Simulation summary

## ordered Ga0.8Al0.2N in I-4, (100)-oriented surface, 14.1 Å thin film
HSE06@PBE results
calculated band-gap energy: 0.77 eV
measured: Ga0.8Al0.2N (alloy, wurtzite, P63mc): band gap = 3.88 eV (film, 295 K, optical transmission)

## LiAgO in P-42m, palladium on the lithium site, site fraction 1/8
HSE06 results
remark: doubtful
net μ_spin per cell: 0.000 Bohr magnetons
maximum local spin moment: 0.000 Bohr magnetons

## FeCo2Ni in P4/mmm, (110) surface, 3.5 Å film
MEAM (force field) results
surface energy σ: 2.13 J/m^2

## Ca2SbCl in P3m1, (11-20)-oriented surface, 6.9 Å thin film
HSE06@PBE results
valence band maximum below the vacuum level: 4.19 eV

## In2Ga2AlAs5 in Cm
SevenNet-l3i5 (machine-learned potential) results
bulk elastic modulus: 55 GPa

## SrCd2Sb2, thin film exposing the (11-20) face, slab thickness of about 9 Å
r2SCAN results
valence band maximum below the vacuum level: 4.11 eV

## Sc5InN6 in C2/m
PET-OMat-S (machine-learned potential) results
volume per atom: 11.8 Å3/atom

## Hg2ZnTe3 in Imm2, (100)-oriented surface, 9.1 Å thin film
PBE results
surface energy σ: 0.13 J/m^2

## NiH, (001) film, about 11 Å thick, with Co for the outermost Ni
WC results
DOS within ~0.2 eV of E_F: 0.713 states/eV per atom
spin polarization near E_F: -54.32 %
maximum local spin moment: 1.331 Bohr magnetons

## orthorhombic NiGe in Pnma, (100) surface, 5.4 Å film
PBEsol results
DOS within ~0.2 eV of E_F: 0.683 states/eV per atom

## LuSc2N3 in P-3m1
MACE-MPA-0 (machine-learned potential) results
volume per atom: 12.1 Å3/atom

## AgCdSb3 in I4mm
LDA results
DOS within ~0.2 eV of E_F: 0.415 states/eV per atom

## KMgP in Cmme, neutral hydrogen interstitial, -4.5% biaxial strain in the (110) plane of the ordered structure, 24-atom supercell
AM05 results
remark: doubtful
net μ_spin per cell: 0.961 Bohr magnetons

## CoNiGeSi in Pmm2, (110) surface, 6.7 Å film
r2SCAN+rVV10 results
remark: doubtful: the cell's symmetry or starting geometry may have kept it from a lower structure
work function φ: 4.83 eV

## InGa3Se4 in Cm, sheet, 2 layers
SevenNet-0+D3(BJ) (machine-learned potential) results
cleavage energy: 0.30 J/m^2

## B3 AlP, (110)-oriented surface, 9.7 Å thin film
HSE06@PBE results
calculated band-gap energy: 1.74 eV
measured: bulk AlP (zincblende, F-43m): band gap = 2.45 eV (298 K, indirect)

## VMoN2 in P-6m2
PET-MAD-S 1.6 (machine-learned potential) results
volume per atom: 9.3 Å3/atom

## BiSbSeTe2 in C2/m, 2D sheet, 2-layer
PBE+D3(BJ) results
mean nearest-neighbor separation: 2.988 angstrom
distance between the outermost atomic planes: 17.07 angstrom
average layer-to-layer distance: 9.896 angstrom

## Ga4AlAs4Sb in Imm2, (100) surface, 6.2 Å film
PBE results
mean nearest-neighbor separation: 2.506 angstrom
extent of the slab's atomic coordinates along the surface normal: 4.916 angstrom
shortest interatomic contact: 2.470 angstrom

## ordered AlAs0.5Sb0.5 in R3m, (11-20)-oriented surface, 12.7 Å thin film
HSE06 results
calculated band-gap energy: 1.35 eV

## Ge3C in Cm
LDA results
DOS within ~0.4 eV of E_F: 0.123 states/eV per atom

## ordered CsBr0.5Cl0.5 in Fm-3m
PBE results
Hill-averaged shear modulus G_H: 6.67 GPa
VRH Young's modulus: 17.12 GPa
highest Γ-point phonon frequency of the simulation cell: 84.92 cm⁻¹
mixing energy relative to CsBr and CsCl in the Pm-3m structure: 6.488 meV per atom
ν_H: 0.283
longitudinal wave speed c_L in a polycrystal: 2.377 km/s

## Ti4V4Mn4Fe3Co in I4mm
SevenNet-0 (machine-learned potential) results
bulk elastic modulus: 201 GPa

## PbGeCTe in R3m, sheet, 2 layers
rev-vdW-DF2 results
DOS within ~0.2 eV of E_F: 0.245 states/eV per atom

## PtTe in R-3m, neutral platinum self-interstitial, 28-atom host supercell, Te-rich regime
PBEsol results
defect formation enthalpy ΔH_f: 1.23 eV

## NaH2OCl in Cmcm
SevenNet-0 (machine-learned potential) results
E_f: -1.40 eV per atom

## tetragonal Mn2As in P4/nmm, (001) surface, 12.6 Å film
SevenNet-l3i5 (machine-learned potential) results
surface energy σ: 1.20 J/m^2

## NaLiBa2H6 in Fm-3m, Cd substituting for Na, 1 in 4
PBE results
substitution energy: 1.49 eV

## InAl3O6 in R3, Cd substituting for In, 1 in 4
PBEsol results
length of lattice vector a: 4.970 angstrom
lattice parameter c: 13.34 angstrom
average distance from the impurity site to the 6 nearest atoms: 2.240 angstrom
relative change in volume per atom: 0.323 %

## SrZn2AsSb in P3m1, (11-20) surface, 4.3 Å film
PBEsol results
EA: 2.85 eV

## InGaMgO4 in R3m, neutral gallium vacancy, relative to the pure elements, supercell of 28 atoms
PBE results
defect formation enthalpy ΔH_f: 8.56 eV

## Cd2Hg2Cl3I5 in Pmm2
PBE+D3(BJ) results
length of lattice vector a: 4.308 angstrom
cell length b: 4.389 angstrom
lattice parameter c: 22.41 angstrom